titanium(IV) sulfide (TiS2), nanosheet; revPBE; theoretical bandgap: 0.0 eV
La2YLuO6 (No. 6); PBE; theoretical bandgap: 4.0 eV
InAlN2 (No. 156), +0.75% uniaxial deformation along [0001]; HSE06@PBE; theoretical bandgap: 2.0 eV [measured: Al0.5In0.5N (alloy, wurtzite, P63mc): optical gap 2.56 eV (film, sputtered on sapphire, degenerate n-type 10^20-10^21 cm-3, Burstein-Moss shifted)]
tantala (Ta2O5) (No. 25), shear strain of +0.75% between the [001] and [100] directions; PBE; theoretical bandgap: 2.0 eV [measured: unstrained Ta2O5 (Amm2): band gap 4.0 eV (powder, diffuse reflectance)]
CuPt-type InAlP2; HSE06@PBE; theoretical bandgap: 2.1 eV [measured: Al0.5In0.5P (alloy, F-43m): smallest direct gap 2.61 eV (film, 6e+17 carriers per cm³, p-type cladding layer in laser structure, photoreflectance)]
Ru5Cu3 (No. 229), pressure: 8 GPa; PBE; theoretical bandgap: 0.0 eV
epsilon-FeSi (P213), +1.6% biaxial strain in the (001) plane; GW (G₀W₀@PBEsol); theoretical bandgap: 0.2 eV [measured: unstrained FeSi (P213): band gap 0.04 eV (approximate value, correlation-induced gap)]
WMoTe4 (No. 164), (0001) in-plane biaxial strain of +1.6%, no out-of-plane cell relaxation; HSE06@PBE; theoretical bandgap: 1.1 eV
normal spinel magnesium orthostannate; PBE0; theoretical bandgap: 4.3 eV
1T-SnSe2 (P-3m1); B3LYP; theoretical bandgap: 1.4 eV [measured: band gap 1.02 eV]
tetragonal perovskite BTO, (001) in-plane biaxial strain of +2%, no out-of-plane cell relaxation; PBE; theoretical bandgap: 1.7 eV [measured: unstrained BaTiO3 (tetragonal, P4mm): band gap 3.3 eV]
ZnPbO2 (No. 99); HSE06@PBE; theoretical bandgap: 2.9 eV
TaMoW2 (No. 47); PBEsol; theoretical bandgap: 0.0 eV
NbMnCoAl (F-43m), -0.5% biaxial strain in the (001) plane; PBEsol0 (remark: doubtful: the step to a band edge, which was taken from another method's bands, may not hold here); theoretical bandgap: 1.9 eV
CuPt-ordered In2PAs; HSE03; theoretical bandgap: 0.7 eV
Bi2TeSe (No. 156), uniaxial [11-20] strain of +1.5%, laterally clamped; PBE+D3(BJ); theoretical bandgap: 0.0 eV
Mn6AlBSb (No. 174); r2SCAN; theoretical bandgap: 0.0 eV
Pb6W2O10Br3Cl (No. 38), -1% uniaxial deformation along [001]; HSE06@PBE; theoretical bandgap: 3.6 eV
CsMgF3 (Pm-3m), +2.4% biaxial strain in the (001) plane, other dimensions held; GW (G₀W₀@PBE); theoretical bandgap: 10.2 eV
Na2Pb2Cl3I3 (No. 115); r2SCAN; theoretical bandgap: 2.3 eV
HfZr4O10 (I4/mmm), -2.25% biaxial strain in the (001) plane; PBEsol; theoretical bandgap: 3.1 eV
SiSn (No. 160), uniaxial [11-20] strain of -2.25%, laterally clamped; LAK; theoretical bandgap: 0.0 eV
T2-V5B2Si; AM05; theoretical bandgap: 0.0 eV
InGaO3 (No. 8); PBE; theoretical bandgap: 1.5 eV [measured: InGaO3 (β-Ga2O3 type, C2/m): band gap 3.3 eV (approximate)]
Au2ZnSiSe4 (No. 82); HSE06; theoretical bandgap: 0.8 eV
PtMoTe4, sheet; PBEsol; theoretical bandgap: 0.0 eV
HfTiN2 (P-6m2), -3% biaxial strain in the (11-20) plane; PBE; theoretical bandgap: 0.0 eV
ZrCoBi (No. 216), -1.5% uniaxial deformation along [001]; PBEsol; theoretical bandgap: 1.0 eV
tin(IV) nitride (Sn3N4) (No. 159); PBE0@PBE; theoretical bandgap: 2.3 eV [measured: Sn3N4 (Fd-3m): band gap 1.6 eV (powder, soft X-ray absorption and emission spectroscopy)]
CdZn5SeTe5 (P3m1); HSE06@PBE; theoretical bandgap: 1.2 eV
GeBiSb3Te7 (No. 156), (0001) biaxial strain, ε = -2.4%; LDA (remark: doubtful: the gap is so narrow that the bands may be crossed or inverted); theoretical bandgap: 0.1 eV
ScPb2NbO6 (No. 38), (100) in-plane biaxial strain of +2%, no out-of-plane cell relaxation; HSEsol; theoretical bandgap: 3.9 eV [measured: unstrained ScPb2NbO6 (alloy, Pm-3m): band gap 3.2 eV (optical absorption edge)]